{"formula": "Sn2In2O7", "sg": "Fd-3m, cubic", "case": "at 6 GPa", "xc": "DFT-PBEsol", "m_h* (harmonic average over directions) [m₀]": 0.878}
{"formula": "CrMo2Ta3N6", "sg": "C2/m, monoclinic", "xc": "PET-OMat-S (machine-learned potential)", "K_0 [GPa]": 324}
{"formula": "ordered Hf0.5Zr0.5O2", "sg": "P-4m2, tetragonal", "case": "-1.5% biaxial strain in the (001) plane", "xc": "DFT-PBE", "calculated min. direct gap [eV]": 4.438}
{"formula": "AlB2-type TiB2", "xc": "DFT-PBEsol", "cell parameter a [Å]": 3.019, "unit cell dimension c [Å]": 3.186, "density [g/cm3]": 4.588, "nearest-neighbor distance averaged over all atoms [Å]": 1.949, "measured": "a = 3.03, c = 3.23 Å (AlB2 type), density = 4.52 g/cm³ (hexagonal, theoretical density)"}
{"formula": "SrTi2HfO6", "sg": "R32", "xc": "DFT-PBE", "cell parameter a [Å]": 5.593, "unit cell dimension c [Å]": 13.23, "density [g/cm3]": 6.362, "nearest-neighbor distance averaged over all atoms [Å]": 2.025}
{"formula": "TlCsCl3", "sg": "Fm-3m, cubic", "case": "+1% uniaxial strain along [110]", "xc": "DFT-r2SCAN", "mean atomic volume [Å3/atom]": 34.8}
{"formula": "NbTaV2O8", "sg": "Immm, orthorhombic", "xc": "DFT-PBEsol", "DOS near E_F (about ±0.4 eV) [states/eV per atom]": 0.526, "electron spin polarization in an energy window around E_F [%]": 86.08, "maximum spin magnetic moment on a single atom [Bohr magnetons]": 1.516}
{"formula": "NiRuGe2", "sg": "P4/mmm, tetragonal", "case": "+3% biaxial strain in the (001) plane", "xc": "DFT-PBE", "DOS near E_F (about ±0.2 eV) [states/eV per atom]": 0.619, "E_strain [meV per atom]": 13.90, "average of the two in-plane principal stresses (tension taken as positive) [GPa]": 5.796}
{"formula": "Ti4CN2", "sg": "I4/mmm, tetragonal", "xc": "PET-MAD-S 1.6 (machine-learned potential)", "single-crystal elastic constant C44 [GPa]": 136.9, "Voigt-Reuss-Hill Poisson ratio ν_VRH": 0.221, "longitudinal wave speed c_L in a polycrystal [km/s]": 8.807, "S-wave velocity of the polycrystalline material [km/s]": 5.269, "Θ_D (elastic) [K]": 780.7}
{"formula": "1T-TiTe2", "xc": "DFT (LDA)", "mean atomic volume [Å3/atom]": 24.6, "measured": "volume = 26.76 Å³/atom (diffraction)"}
{"formula": "Hf2Li6O7", "sg": "C2/c, monoclinic", "case": "-1.5% biaxial strain in the (001) plane", "xc": "DFT-PBE", "electron effective mass m* [m₀]": 0.82}
{"formula": "H2PtO2", "sg": "P-3m1, trigonal", "xc": "DFT (LDA)", "DOS near E_F (about ±0.2 eV) [states/eV per atom]": 0.346}
{"formula": "ordered W0.5Mo1.5N", "sg": "Imm2, orthorhombic", "case": "+3% biaxial strain in the (001) plane", "xc": "WC", "DOS near E_F (about ±0.2 eV) [states/eV per atom]": 0.642}
{"formula": "GaIn3Te2Se2", "case": "2D form, +1% uniaxial strain in its plane, at right angles to a shortest lattice vector", "xc": "PBE+D3", "electron effective mass m* [m₀]": 0.18}
{"formula": "Pt3Pd", "sg": "Pmmm, orthorhombic", "xc": "PET-OMat-S (machine-learned potential)", "K_0 [GPa]": 224}
{"formula": "FeV3ScO8", "sg": "Cmc21, orthorhombic", "xc": "PBE+U", "cell parameter a [Å]": 5.991, "cell parameter along the b axis [Å]": 10.38, "unit cell dimension c [Å]": 9.643}
{"formula": "Al2CTe", "sg": "R3m, rhombohedral", "case": "+4.5% shear strain between [1-100] and [0001]", "xc": "DFT-PBE", "E_strain [meV per atom]": 2.651, "shearing stress (τ) [GPa]": 0.936}
{"formula": "C14 Fe2Hf", "case": "at 15 GPa", "xc": "DFT-PBE", "mean atomic volume [Å3/atom]": 13.0}
{"formula": "In3GaSe4", "sg": "P3m1", "case": "+1.2% uniaxial strain along [1-100]", "xc": "PBE+D3(BJ)", "calculated E_g [eV]": 0.25}
{"formula": "HfSc3N4", "sg": "Pm-3m", "xc": "DFT-PBE", "DOS near E_F (about ±0.2 eV) [states/eV per atom]": 0.149, "isotropic shear modulus μ (Hill approximation) [GPa]": 173.7, "Hill Young's modulus E_H [GPa]": 413.1, "single-crystal elastic constant C11 [GPa]": 453.1, "single-crystal elastic constant C12 [GPa]": 105.3, "single-crystal elastic constant C44 [GPa]": 173.7}
{"formula": "GeHf2N4", "sg": "I-42d", "xc": "DFT-PBEsol", "remark": "doubtful: it includes the strain energy of another functional's geometry", "formation enthalpy [eV/atom]": -1.15}
{"formula": "marcasite-type FeSe2", "case": "-1.2% uniaxial strain along [010]", "xc": "DFT-PBEsol", "remark": "doubtful", "calculated E_g [eV]": 0.36, "measured": "unstrained FeSe2 (orthorhombic, Pnnm): band gap = 1.0 eV"}
{"formula": "Mo2AlCuO8", "sg": "P2, monoclinic", "xc": "DFT-PBE", "remark": "doubtful", "electron effective mass m* [m₀]": 2.29}
{"formula": "defect chalcopyrite ZnGa2Se4", "sg": "I-4", "xc": "SCAN", "calculated E_g [eV]": 1.94, "measured": "band gap = 2.2 eV (defect chalcopyrite, 298 K, approximate)"}
{"formula": "A15 AlMo3", "xc": "DFT-PBEsol", "DOS near E_F (about ±0.2 eV) [states/eV per atom]": 0.429}
{"formula": "PtTiS2Se2", "sg": "P-3m1, trigonal", "xc": "WC", "DOS near E_F (about ±0.2 eV) [states/eV per atom]": 0.238}
{"formula": "Sc2AgCu", "sg": "P4mm", "xc": "DFT (LDA)", "mean atomic volume [Å3/atom]": 17.3}
{"formula": "FeNaO2", "sg": "R-3m, rhombohedral", "case": "spins alternating (11-20) planes", "xc": "DFT (LDA)", "density [g/cm3]": 5.131, "nearest-neighbor distance averaged over all atoms [Å]": 2.002, "measured": "FeNaO2 (phase not stated): density = 4.05 g/cm³"}
{"formula": "V2NiS4", "sg": "C2/m, monoclinic", "xc": "DFT-r2SCAN", "DOS near E_F (about ±0.2 eV) [states/eV per atom]": 0.699}
{"formula": "ordered Ge0.8Si0.2", "sg": "C2/m, monoclinic", "xc": "DFT-PBE", "calculated min. direct gap [eV]": 0.260, "measured": "Ge0.8Si0.2 (hexagonal (lonsdaleite, 2H) random alloy, P63/mmc): band gap = 0.57 eV (nanostructure, 4 K, photoluminescence)"}
{"formula": "Al3Ru2Ti3", "sg": "Pmm2, orthorhombic", "case": "-1.6% uniaxial strain along [100]", "xc": "DFT-PBEsol", "DOS near E_F (about ±0.2 eV) [states/eV per atom]": 0.800, "maximum spin magnetic moment on a single atom [Bohr magnetons]": 0.000}
{"formula": "ordered Ge0.75Sn0.25", "sg": "Cm, monoclinic", "xc": "DFT (LDA)", "calculated E_g [eV]": 0.00}